Compound	Space group	Case	Functional	Remark	Result	experimental value
trigonal magnesium cadmium zinc selenide (MgCdZnSe3)	P3m1	-	DFT (PBEsol)	without LO-TO splitting	highest-frequency Γ mode without LO–TO splitting 298 cm⁻¹	-
CaZn2P2	P-3m1	-3% biaxial strain in the (10-10) plane	DFT (PBEsol)	-	unit cell dimension c 6.533 Å; density ρ 4.366 g cm⁻³; ⟨d_NN⟩ 2.469 Å; minimum first-shell coordination distance d_min of P 2.379 Å; longest P bond length in the first coordination shell 2.456 Å; out-of-plane strain normal to (10-10) 1.565 %	unstrained CaZn2P2 (trigonal P-3m1 Zintl phase): a = 4.038, c = 6.836 Å (powder X-ray diffraction refinement)
trigonal ordered Na0.5Li0.5S	P3m1	-	DFT (PBE)	-	volume 19.9 Å^3/atom	-
rhombohedral scandium gallium aluminum oxide (ScGa2AlO6)	R-3	R-3-type order, 100% pairs of dissimilar atoms	DFT (PBE)	-	density ρ 4.990 g cm⁻³; ⟨d_NN⟩ 1.944 Å; a-axis length 5.090 Å; unit cell dimension c 27.35 Å	-
aluminum arsenide (AlAs)	-	(110) in-plane biaxial strain of +1.6%, no out-of-plane cell relaxation	PBE0@PBE	-	theoretical E_g^dir 3.094 eV	unstrained AlAs (F-43m): smallest direct gap = 3.0 eV (298 K)
rhombohedral Cs6OBr4	R-3c	(10-10) plane strained biaxially by -0.75%	PET-OMAD-S (machine-learned potential)	-	volume 40.9 Å^3/atom	-
HfSnS2Se2	-	sheet, +1.5% uniaxial strain along a shortest lattice vector, other dimensions held	DFT (r2SCAN)	doubtful	EA 6.13 eV	-
O3-LiNiO2	-	(0001) in-plane biaxial strain of +1.5%, no out-of-plane cell relaxation	DFT (PBEsol)	doubtful: the average over energy may be far from the value at the Fermi level itself, and can even change the other way	density of states N(E) averaged over approximately E_F ± 0.2 eV 0.599 states/eV per atom	-